Simulation summary

With PET-MAD-S 1.6 (machine-learned potential), we obtain for ordered Rb3TeSe0.5S0.5 (P3, trigonal) (remark: without LO-TO splitting) an ω_max(Γ) of 370 cm-1.
With DFT (r2SCAN), we obtain for La4Y4BiSb3 (I4mm, tetragonal) a DOS within ~0.4 eV of E_F of 0.901 states/eV per atom, an ω_max(Γ) of the simulation cell of 180.7 cm-1 and a mixing enthalpy with respect to P4/nmm LaYBi and P4/nmm LaYSb of 1.109 meV per atom.
Calculations on Mg2In2O5 (R3m, rhombohedral) with SCAN+rVV10 (remark: doubtful: it includes the strain energy of another functional's geometry) yield a heat of formation of -2.31 eV/atom.
Calculations on RbZnScBr6 (P312, trigonal) with DFT (PBEsol) yield a Hill shear modulus of 6.07 GPa, a Hill-averaged Young's modulus of 16.09 GPa, a C11 of 32.20 GPa, a C12 of 14.59 GPa and a C13 of 10.63 GPa.
With hybrid DFT (HSE06), we obtain for MgLaSn2 (P4/mmm, tetragonal) a bulk modulus K of 56 GPa.
With hybrid DFT (HSE06), we obtain for Fe2RuZn3 (P4/mmm, tetragonal) (on the lattice of Fe2RuAl3) (remark: doubtful: it relaxed to a cell whose proportions differ from the given one's by over 8%) a calculated band gap of 0.00 eV.
With PET-OMat-S (machine-learned potential), we obtain for PbSiGe4 (Cc) a Hill shear modulus of 33.48 GPa, a Hill-averaged Young's modulus of 82.58 GPa, an ω_max(Γ) of the simulation cell of 354.7 cm-1, a mixing enthalpy with respect to Imm2 PbGe2 and Imm2 SiGe2 of 20.22 meV per atom, an isotropic Poisson ratio (VRH) of 0.233 and a longitudinal acoustic velocity (polycrystalline average) of 4.138 km/s.
Calculations on PdSnSe4 (C2/m) with rev-vdW-DF2 yield a calculated band gap of 0.00 eV.
Calculations on Ir5Pt3 (P4/mmm, tetragonal) with DFT (r2SCAN) yield a DOS within ~0.2 eV of E_F of 1.219 states/eV per atom.
As measured, WP (Pnma) has a = 5.717, b = 3.238, c = 6.219 Å (diffraction, on the paper's own axes). As measured, unstrained WP (MnP type, Pnma) has a density of 12.06 g/cm³ (direct density measurement). With DFT (r2SCAN), we obtain for MnP-type WP (-1% uniaxial strain along [100]) an a-axis lattice constant of 5.680 Å, a cell parameter along the b axis of 3.272 Å, a cell parameter along the c axis of 6.230 Å, a crystallographic density D_x of 12.32 g/cm3, a nearest-neighbor distance averaged over all atoms of 2.455 Å and a shortest P–neighbor distance in the first coordination shell of 2.455 Å.
With SevenNet-0 (machine-learned potential), we obtain for TiNi4Ga (Cmmm, orthorhombic) a Hill shear modulus of 69.49 GPa, a Hill-averaged Young's modulus of 185.4 GPa, an isotropic Poisson ratio (VRH) of 0.334, a longitudinal acoustic velocity (polycrystalline average) of 6.058 km/s, a transverse wave speed c_T in a polycrystalline solid of 3.024 km/s and a θ_D^el of 431.4 K.
Calculations on SnGeSSe3 (Pm) with r2SCAN+D3(BJ) yield a mean bond length at the Sn site for 6-fold coordination of 2.652 Å and a mean bond length at the Ge site for 6-fold coordination of 2.549 Å.
Calculations on Ca2ScAuO6 (Fm-3m, cubic) with vdW-DF3-opt1 yield a V/N of 12.5 Å³ per atom.
Calculations on CdZn2S2Se (C222, orthorhombic) with DFT (PBEsol) yield a V/N of 19.7 Å³ per atom.
With DFT (r2SCAN), we obtain for CrTiSi2C4 (P3m1, trigonal) a magnetic moment per atom of 0.25 Bohr magnetons per atom.
Calculations on Ba2RuRhPb2 (P-4m2, tetragonal) with DFT (PBEsol) yield a lowest Γ-point phonon frequency excluding acoustic modes (imaginary reported as negative) of 52.68 cm-1.
Calculations on Ta3Cr2MoCo3Pt3 (P-1, triclinic) with DFT (PBEsol) yield a V/N of 13.7 Å³ per atom.
Calculations on ZrSHCl (R3m) (+2.4% uniaxial strain along [1-100]) with rVV10 yield a lowest Γ-point phonon frequency excluding acoustic modes (imaginary reported as negative) of 168.3 cm-1.
Calculations on Pb2Sn2ZnTe5 (P3m1) with DFT (r2SCAN) (remark: doubtful) yield an effective mass of electrons of 0.19 m₀.
With PBEsol+DMFT, we obtain for Fe7Ni (R-3m, rhombohedral) a highest long-lived on-site d-electron moment in the paramagnetic (PM) phase of 2.107 Bohr magnetons and a largest equal-time local magnetic moment of any d shell of 2.517 Bohr magnetons.
With MVS, we obtain for Mg6GeO8 (Fm-3m, cubic) a calculated band gap of 5.62 eV.
With DFT (r2SCAN), we obtain for CaZrGeO5 (C2/c, monoclinic) (+1.6% biaxial strain in the (001) plane) a d_max from Ge to its first coordination shell of 1.765 Å and a strain perpendicular to the (001) plane of -1.208 %.
Calculations on Sr2CrSbO6 (C2/m, monoclinic) with PET-OMat-S (machine-learned potential) yield a V/N of 12.8 Å³ per atom.
Calculations on Na2Ag2ThS4 (C2/m, monoclinic) with rev-vdW-DF2 yield a hole effective mass m_h* harmonically averaged over directions of 0.774 m₀.